Simulation summary

Formula, Symmetry, System, Method, Remark, Result, experimental value
Li2Tl2SnTe4, Fmm2, -, r2SCAN+rVV10, -, formation enthalpy -0.59 eV atom⁻¹, -
Y5Co2Te2, Cmcm, -, r2SCAN, -, elongation of the equilibrium morphology 1.31; ECS flatness 1.32; relative area of the most exposed facet family in the Wulff construction 39 %; weighted surface energy of the Wulff shape 0.757 J m-2; formation energy E_f of 5 nm NPs -0.613 eV atom⁻¹; degree of sphericity of the equilibrium crystal habit 0.86, -
stannite Ag2ZnSnS4, -, -, r2SCAN, -, density ρ 4.78 g/cm^3; signed distance to the hull of all other phases (positive above) 20 meV atom⁻¹; cohesive energy (E_coh) 3.25 eV atom⁻¹, "Ag2ZnSnS4 (pirquitasite, I-4): density 4.822 g/cm³ (calculated from X-ray cell, X-ray diffraction)"
Tb4Bi3Te, I4/mmm, (001) surface, r2SCAN, "on the TbBi side of (001), O next to Tb, H to Bi and Tb", kinetic barrier to dissociation of surface-bound H2O with the r2SCAN meta-GGA 1.04 eV; dissociative adsorption barrier of gas-phase H2O (r2SCAN) 0.15 eV; r2SCAN dissociative adsorption energy of H2O (adjacent fragments) -0.41 eV; r2SCAN transition-state energy for H2O dissociation 0.15 eV, -
SrRh2B2, Fddd, -, PBEsol, -, formation enthalpy -0.56 eV atom⁻¹, -
K2CdO2, Pbcn, -, r2SCANh, -, formation enthalpy -1.28 eV atom⁻¹, -
Lu2ZrO5, P-1, -, r2SCAN, -, density ρ 8.27 g/cm^3; signed distance to the hull of all other phases (positive above) 52 meV atom⁻¹; cohesive energy (E_coh) 7.35 eV atom⁻¹, -
ordered AgGa0.5Al0.5O2, P2/m, -, r2SCAN, -, density ρ 6.80 g/cm^3; signed distance to the hull of all other phases (positive above) 7 meV atom⁻¹; cohesive energy (E_coh) 4.74 eV atom⁻¹, -
Y17InIr6O36 (0 1 1) surface, P1, -, r2SCAN, may be polar, specific surface energy 1.57 J m-2, -
Sr2Pt2Cd, Immm, -, r2SCAN, -, magnetic moment 0.00 μ_B/atom, -
CaTi2O4 (1 3 0) surface, Cmcm, -, r2SCAN, -, specific surface energy 1.03 J m-2, -
ScGeO, P4/nmm, (101) surface, r2SCAN, "on (101), next to Ge", kinetic barrier to dissociation of surface-bound H2 with the r2SCAN meta-GGA 0.87 eV; dissociative adsorption barrier of gas-phase H2 (r2SCAN) 0.76 eV; r2SCAN transition-state energy for H2 dissociation 0.76 eV, -
ScNi3Si2, C2/m, -, r2SCAN, the magnetic order is undecided, maximum magnetic moment on an individual atom 0.18 μB; magnetic polarization J 0.04 T; modulus of the electron spin polarization P(EF) 6 %; E(lowest non-FM order) − E(FM) 2 meV per magnetic atom, -
MgHfAu4, C2/m, -, r2SCAN, -, compression modulus 134 GPa, -
UMoO5, Pcca, -, r2SCAN+U, -, V/N 14.0 Å³/atom, "volume 13.80 Å³/atom (293 K, diffraction)"
Sc3TlB, Pm-3m, -, r2SCAN+rVV10, -, density ρ 5.74 g/cm^3; signed distance to the hull of all other phases (positive above) 76 meV atom⁻¹; cohesive energy (E_coh) 4.71 eV atom⁻¹; total density of states (TDOS) at EF 0.77 per eV per atom, -
La2NiAl6Si4 (10-17) surface, R-3m, spin polarization neglected, r2SCAN, -, specific surface energy 0.92 J m-2, -
Sc3In2Te6, C2/m, -, r2SCAN, -, V/N 31.5 Å³/atom, -
ordered Cd0.2Zn0.8Te (1 2 0) surface, I-4, -, r2SCAN, -, specific surface energy 0.31 J m-2, -
Hf3AuN, Cmcm, -, r2SCAN, -, density ρ 14.72 g/cm^3; signed distance to the hull of all other phases (positive above) -60 meV atom⁻¹; cohesive energy (E_coh) 6.58 eV atom⁻¹; total density of states (TDOS) at EF 0.53 per eV per atom, -
Sr4Ca3HgCo4(PO4)8, P1, -, r2SCAN+U, -, V/N 12.6 Å³/atom, -
YNi3P2, Pmmn, -, r2SCAN, -, V/N 13.3 Å³/atom, -
ordered InSb0.5As0.5, P-4m2, -, r2SCAN+rVV10, -, shear modulus μ 25 GPa; elastic modulus 64 GPa, -
AgIn5Se8, P-42m, (001) surface, r2SCAN+rVV10, -, specific surface energy 0.30 J m-2, -
GaGe2Bi, I-42d, -, r2SCAN+rVV10, -, V/N 27.1 Å³/atom, -
LiSn2As3, Cc, -, r2SCAN+rVV10, -, density ρ 4.91 g/cm^3; signed distance to the hull of all other phases (positive above) 4 meV atom⁻¹; cohesive energy (E_coh) 3.21 eV atom⁻¹, -
In2Ga4O9, P-3c1, -, PBEsol, -, theoretical electronic band gap 1.93 eV, -
Ca2SnO4, Pbca, (001) surface, r2SCAN, -, specific surface energy 0.97 J m-2, -
ErIrP, I41md, (110) surface, r2SCAN, -, work function φ 3.87 eV, -
LaThPd6, P4/mmm, -, r2SCAN, -, shear modulus μ 55 GPa; elastic modulus 145 GPa, -
Sm2TlTe, R-3m, -, r2SCAN+rVV10, -, formation enthalpy -1.09 eV atom⁻¹, -
Sr2PdO3, Immm, -, GW (G0W0@r2SCAN), -, theoretical electronic band gap 2.17 eV, -